{"formula": "Y2Cu2Zn", "sg": "Immm", "xc": "DFT (r2SCAN)", "K [GPa]": 77.9}
{"formula": "Ti4Rh2Pd3", "sg": "No. 12", "xc": "DFT (r2SCAN)", "K [GPa]": 175}
{"formula": "TaNb3V4O20", "sg": "No. 6", "xc": "DFT (r2SCAN)", "K [GPa]": 116}
{"formula": "CaAl4S7", "sg": "No. 31", "xc": "DFT (r2SCAN)", "K [GPa]": 23.5}
{"formula": "C40H24F4N2O8Ru2", "sg": "P-1", "xc": "r2SCAN+rVV10", "K [GPa]": 9.2}
{"formula": "2H-BaNiO3", "sg": "No. 194", "xc": "r2SCAN+U", "K [GPa]": 97.8}
{"formula": "NiIrZnSn", "sg": "No. 216", "xc": "DFT (r2SCAN)", "K [GPa]": 184}
{"formula": "Mg2AlVO6", "sg": "No. 146", "xc": "DFT (r2SCAN)", "K [GPa]": 167}
{"formula": "Ba3TiTa4O15", "sg": "No. 7", "xc": "DFT (r2SCAN)", "K [GPa]": 163}
{"formula": "HfTiO4", "sg": "P2/c", "expt.": "HfTiO4 (columbite-type (alpha-PbO2), disordered cations, Pbcn): bulk modulus = 147 GPa (ceramic, 300 K, high-pressure x-ray diffraction)", "xc": "DFT (r2SCAN)", "K [GPa]": 179}
{"formula": "Sr7ZrSi6O21", "sg": "R-3", "xc": "DFT (r2SCAN)", "K [GPa]": 88.3}
{"formula": "Sr2Mg(BO3)2", "sg": "C2/m", "xc": "DFT (r2SCAN)", "K [GPa]": 102}